Calculated properties

| Crystal | Symmetry | Case | experimental value | Functional | Result |
|---|---|---|---|---|---|
| Mn4RbAs3 | P4/mmm | - | - | PBE | magnetization M 0.00 μB per atom |
| rock salt-derived NbMg2N3 | C2/m | - | - | HSE06 | formation energy -1.09 eV atom⁻¹ |
| Sr3IrC3N3 | P63/m | - | - | r2SCAN | cell volume per atom 18.5 Å³ per atom |
| Bi3Au3CaK2 | P63/mcm | without spin polarization | - | r2SCAN | theoretical E_gap 0.00 eV |
| CuBi2O4Br | C2/m | - | - | r²SCAN+rVV10 | magnetization M 0.00 μB per atom |
| Re5V3B4 | P1 | - | - | r2SCAN | modulus of elasticity in shear 181 GPa; Young's modulus E 463 GPa |
| C14 Co2Nb | P63/mmc | - | - | r2SCAN | density ρ 8.91 g/cm^3; decomposition energy (negative if stable) 17 meV/atom; cohesive energy 5.36 eV atom⁻¹; N(EF) 1.17 per eV per atom |
| magnesium superoxide (Mg(O2)2) | I41/a | - | - | r2SCAN | theoretical E_gap 1.40 eV |
| TlPtCa3 | Pmc21 | - | - | r2SCAN | cell volume per atom 28.0 Å³ per atom |
| rhombohedral antimony triiodide | R-3 | - | volume = 42.20 Å³/atom (diffraction) | r²SCAN+rVV10 | cell volume per atom 41.2 Å³ per atom |
| magnesium cyanamide (MgCN2) | R-3m | - | - | r2SCAN | density ρ 2.46 g/cm^3; decomposition energy (negative if stable) -317 meV/atom; cohesive energy 5.48 eV atom⁻¹ |
| Ga2BaSe4 | Cccm | - | density = 4.78 g/cm³ (SrAl2Se4 type, directly measured density) | PBE | density ρ 4.67 g/cm^3; decomposition energy (negative if stable) -48 meV/atom; cohesive energy 3.62 eV atom⁻¹ |